Computed values

Crystal	Symmetry	Case	Functional	Remark	Result	observed
VPtTe4	P2/m, #10	at 4 gigapascals	PBE	-	total magnetic moment per atom 0.3 μ_B/atom	-
Pb3Ti2SnO9	Cm	+4.5% shear strain between [001] and [010]	PBE	doubtful	CBM effective mass 1.20 m_e	-
CuTlSe2	I-42d, #122	-2.25% biaxial (110) strain at constant perpendicular cell length	PBE+D3(BJ)	-	ΔE vs. the undeformed cell 10.36 meV atom⁻¹; ⟨σ_∥⟩ (tension positive) -3.042 GPa	-
Pb2ZrTiO6	Pmm2, #25	initial structure: Pm	PBE	-	E_f -2.4 eV/atom	-
TiRhPdSn	F-43m, #216	at 15 gigapascals	LAK	-	N(E) within ~0.2 eV of E_F 0.725 states/eV per atom; average v_F 2.911 10⁵ m/s	-
Ni2Cu3Al2	R3m, #160	-	PET-OMat-S (machine-learned potential)	-	G_VRH 50.13 GPa; Young's modulus E in the Hill approximation 133.7 GPa; C11 200.6 GPa; C12 96.68 GPa; C13 88.50 GPa; C33 266.7 GPa	-
NbWS2Se2	P-6m2, #187	ε_biax = +3% in the (0001) plane	rev-vdW-DF2	-	N(E) within ~0.2 eV of E_F 0.460 states/eV per atom	-
MgZnSiGeO6	R3, #146	+1% [0001] uniaxial strain	PBE	-	ΔE vs. the undeformed cell 0.744 meV atom⁻¹; uniaxial stress (tension positive) 2.547 GPa	-
PbTiCSn	Pmm2, #25	at 2 gigapascals	PBE+D3(BJ)	-	N(E) within ~0.2 eV of E_F 0.573 states/eV per atom	-
Sn4SiGe5	Imm2	+3% uniaxial strain along [010], other dimensions held	r2SCAN	-	N(E) within ~0.2 eV of E_F 0.071 states/eV per atom; ΔE vs. the undeformed cell 7.867 meV atom⁻¹; uniaxial stress (tension positive) 2.986 GPa	-
ordered ZrBr2.5Cl1.5	P1, #1	ε_biax = +2.4% in the (010) plane	LDA	-	ΔE vs. the undeformed cell 3.559 meV atom⁻¹; ⟨σ_∥⟩ (tension positive) 0.775 GPa	-
rutile TiO2	-	+2% [001] uniaxial strain	rSCAN	-	mean atomic volume 10 A^3/atom	unstrained TiO2 (P42/mnm): volume = 10.39 Å³/atom (300 K, diffraction)
Ta3Ge4Si2	C222, #21	-1% [001] uniaxial strain	PBEsol	-	calculated bandgap 0.0 eV	-
InAl4Sb5	R3m	-	LDA	-	mean atomic volume 29 A^3/atom	-
MgZrRuIn	P4mm, #99	+3% [110] uniaxial strain	PBEsol	-	unit-cell edge length a 3.321 Å; c lattice constant 6.854 Å; mass density 7.284 g/cm^3; average nearest-neighbor distance ⟨d_NN⟩ 2.786 Å; minimum first-shell distance around Ru 2.691 Å; longest center-to-vertex distance in the Ru coordination polyhedron 2.852 Å	-
TiReS4	P-6m2	-	PBE+D3(BJ)	-	mass density 5.684 g/cm^3; average nearest-neighbor distance ⟨d_NN⟩ 2.404 Å; unit-cell edge length a 3.258 Å; c lattice constant 11.51 Å; average Ti-site bond length (6 nearest neighbors) 2.414 Å	-